Calculated properties

Task: estimate the PBE0-1/3 result for monoclinic nickel metaborate (C2/c) (spins up-down-up-down).
Answer: calculated electronic band gap 7.58 eV

Task: estimate the r²SCAN+D3(BJ)-ATM result for Li3PO4 (Pnma) (+1% biaxial strain in the (010) plane).
Answer: average volume per atom 9.7 Å^3/atom
When unstrained Li3PO4 (Pnma) is measured, the volume is 9.83 Å³/atom (diffraction).

Q: What does SevenNet-0 (machine-learned potential) give for hexagonal Ba6AlBiSb (P-6) (remark: doubtful: it relaxed to a cell whose proportions differ from the given one's by over 8%)?
A: The elastic modulus C44 is 9.48 GPa, the Poisson's ratio νH in the Hill approximation is 0.339, the speed of sound (longitudinal, polycrystalline) is 2.530 km s⁻¹, the transverse sound velocity vt of the polycrystalline aggregate is 1.248 km s⁻¹ and the Debye temperature from elastic constants is 118.3 K.

Q: What does DFT (PBEsol) give for tetragonal AuCu2In2 (I4mm)?
A: The DOS near EF (about ±0.2 eV) is 0.359 states/eV per atom.

Q: What does DFT (PBEsol) give for rhombohedral LuNi4Ga2Al (R-3m) (+1% biaxial strain in the (10-10) plane, other dimensions held)?
A: The DOS near EF (about ±0.2 eV) is 0.497 states/eV per atom, the energy relative to the unstrained structure is 2.384 meV atom⁻¹ and the ⟨σ∥⟩ (tension positive) is 2.746 GPa.

Task: estimate the HSEsol result for Hf2SnV2S10 (P-3m1).
Answer: highest spin moment of any atom 1.272 μ_B

Q: What does rev-vdW-DF2 give for hexagonal Mo3VS8 (P-6m2) (-0.75% biaxial strain in the (0001) plane)?
A: The magnetization M is 0.05 μB per atom.

Q: What does DFT (PBEsol) give for IrCo6Pt (P-6m2)?
A: The DOS near EF (about ±0.2 eV) is 1.056 states/eV per atom, the spin polarisation in the vicinity of the Fermi level is -13.28 %, the highest spin moment of any atom is 1.629 μ_B, the MAE (positive for easy axis) is 0.487 meV atom⁻¹, the magnetocrystalline anisotropy energy density (positive for an easy axis) is 6.786 MJ/m³ and the μ_orb of the most magnetic element is 0.082 μ_B.